First-principles data

DFT-PBE gives defect chalcopyrite cadmium gallium telluride (I-4) a volume of 33.5 Å3/atom. Experiment gives it a volume of 31.32 Å³/atom (diffraction).

SevenNet-0 (machine-learned potential) predicts that Ge4S5Se3 (Cm) has a volume of 21.7 Å3/atom.

DFT-PBEsol predicts that Li3Ag5O4 (C2/m) has an electron effective mass m* of 0.90 m₀.

DFT (LDA) predicts that V2Ag4GaSi (R-3m) (on the lattice of Mn2Ag4GaSi) has a DOS within ~0.2 eV of EF of 0.991 states/eV per atom, a spin polarisation in the vicinity of the Fermi level of 67.57 % and a largest atomic spin magnetic moment of 2.329 μ_B.